Simulation summary

InGa4AsSb4 (R3m), +1% biaxial strain in the (0001) plane
functional: DFT (PBEsol)
(0001) out-of-plane strain: -0.539 %

ordered Nb0.5Ta0.5C (P4/mmm, no. 123)
functional: r2SCAN meta-GGA
elastic stiffness constant C13: 115.8 GPa
elastic stiffness constant C33: 759.3 GPa
elastic stiffness constant C44: 195.2 GPa

In3Ga2PAs4 (R3m)
functional: PBE+D3(BJ)
calculated bandgap energy: 0.0 eV

half-Heusler YAuSn
functional: rev-vdW-DF2
cell volume per atom: 25 Å³ per atom
experimental value: YAuSn (P63mc): volume = 22.87 Å³/atom (diffraction)